Calculated properties

* α-MoB2: PET-MAD-S 1.6 (machine-learned potential) volume 9 Å3/atom; vs experiment: volume = 8.14 Å³/atom (diffraction)
* YTi3N4 [Pm-3m]: PBEsol volume 11 Å3/atom
* fcc Ag: PET-MAD-S 1.6 (machine-learned potential) volume 17 Å3/atom; vs experiment: volume = 17.06 Å³/atom (diffraction)
* hexagonal InN, [0001] axis strained uniaxially by -1%: PET-OMat-S (machine-learned potential) volume 16 Å3/atom; vs experiment: unstrained InN (P63mc): volume = 15.39 Å³/atom (diffraction)
* C15 NaPt2: PBEsol volume 17 Å3/atom; vs experiment: volume = 17.45 Å³/atom (diffraction)
* cubic SrF2 [Fm-3m]: vdW-DF-C09 volume 16 Å3/atom; vs experiment: volume = 15.54 Å³/atom (diffraction)
* Nb3ZrN4 [P-6m2]: optB88-vdW volume 11 Å3/atom
* RuMo3N4 [P-6m2]: PBEsol volume 10 Å3/atom
* Ge2Si [I41/amd], (001)-plane biaxial strain: +3%: PBE volume 24 Å3/atom
* AgCuGe2 [P-3m1]: PET-OMat-S (machine-learned potential) volume 18 Å3/atom
* ordered ZnS0.5Se0.5 [P-4m2]: PET-OMAD-S+D3(BJ) (machine-learned potential) volume 20 Å3/atom
* Ga2BAs2Sb [I-4m2]: PBEsol volume 21 Å3/atom
* rutile GeO2: PBE volume 10 Å3/atom; vs experiment: volume = 9.20 Å³/atom (diffraction)
* B2AsSb [R3m], -3% uniaxial strain along [0001]: PET-OMat-S+D3(BJ) (machine-learned potential) volume 15 Å3/atom
* zinc-blende InSb [F-43m]: PBE volume 36 Å3/atom; vs experiment: volume = 33.98 Å³/atom (diffraction)
* InB3N4 [P-43m]: PBE+D3(BJ) volume 8 Å3/atom
* NbP [I41md], at p = 12 GPa: LDA volume 14 Å3/atom
* cooperite (PtS): GFN1-xTB (tight binding) (remark: doubtful: it relaxed to a cell whose proportions differ from the given one's by over 8%) volume 19 Å3/atom; vs experiment: volume = 18.36 Å³/atom (diffraction)
* YAlN2 [P3m1], +1.5% biaxial strain in the (0001) plane: LDA volume 14 Å3/atom
* HfZr2N3 [I4/mmm]: PW91 volume 12 Å3/atom
* TiRh3 [Pm-3m]: PET-OMat-S (machine-learned potential) volume 14 Å3/atom; vs experiment: volume = 13.96 Å³/atom (diffraction)
* zinc-blende GaSb, [111] axis strained uniaxially by +1.5%: PBEsol volume 29 Å3/atom
* ZB InP, at p = 2 GPa: PET-MAD-S 1.6 (machine-learned potential) volume 25 Å3/atom; vs experiment: InP (F-43m) at ambient pressure: volume = 25.41 Å³/atom (diffraction)
* Zr3Al [Pm-3m], at p = 8 GPa: LDA volume 18 Å3/atom; vs experiment: Zr3Al (Pm-3m) at ambient pressure: volume = 21.18 Å³/atom (diffraction)